According to PET-OMat-S (machine-learned potential), CdPb3Te4 in Pmm2 (remark: without LO-TO splitting) has a top zone-centre optical mode of 113 1/cm. According to r²SCAN, CsAg2RhF6 in R-3 has an E_f of -1.81 eV atom⁻¹. At the B3LYP level, SnSi3O8 in C2/m (on the lattice of GeSi3O8) shows a calculated smallest valence-to-conduction band gap at the same k-point of 6.948 eV. At the PBEsol level, CaNbNO2 in P4mm shows a volume of 13.4 Å^3/atom. According to r²SCAN, ScIn2AlN4 in R-3m has an E_f of -0.78 eV atom⁻¹. At the MACE-MPA-0 (machine-learned potential) level, In3Sb2 in P-3m1 shows a volume of 32.1 Å^3/atom. At the SevenNet-l3i5 (machine-learned potential) level, MgTiCuZn in F-43m shows a volume of 15.5 Å^3/atom. According to r²SCAN, Ti4RhPd in P4/mmm has a ρ_ab (phonon-limited, 300 K) of 18.71 micro-ohm cm, a ρ_ph(300 K) along c of 39.12 micro-ohm cm, an electron-phonon coupling constant λ of 0.310 and an electron mean free path λ (300 K) of 6.664 nm. According to PBEsol, K2NaSbO4 in I-4 has an E_f of -1.59 eV atom⁻¹. According to r²SCAN, Ru3As2 in P-3m1 has an E_f of -0.13 eV atom⁻¹. According to N12, anatase-type ZrO2 in I41/amd (at 4 GPa) has a volume of 13.7 Å^3/atom. When ZrO2 (P21/c) at ambient pressure is measured, the volume is 11.73 Å³/atom (298 K, diffraction). According to PBEsol, Sc3N2 in P-3m1 (+1% biaxial strain in the (0001) plane) has a volume of 14.0 Å^3/atom.